Calculated properties

| compound | symmetry | experimental value | method | remark | ΔH_f [eV atom⁻¹] |
|---|---|---|---|---|---|
| Al1 Cu2 N2 Sc1 Sr2 | Imma, orthorhombic | - | SOGGA11 | doubtful: it includes the strain energy of another functional's geometry | -0.34 |
| Br1 Cu2 Ga4 I1 S6 | P1, triclinic | - | DFT (PBEsol) | doubtful: it relaxed to a cell whose proportions differ from the given one's by over 8% | -0.65 |
| Be1 Cd3 Hg1 S1 Te4 | Pm, monoclinic | - | r2SCAN meta-GGA | - | -0.44 |
| GaP | P42/mnm | GaP (F-43m): formation enthalpy -0.535 eV per atom (from red phosphorus, at 298 K, by solution calorimetry in liquid tin) | r2SCAN meta-GGA | - | -0.43 |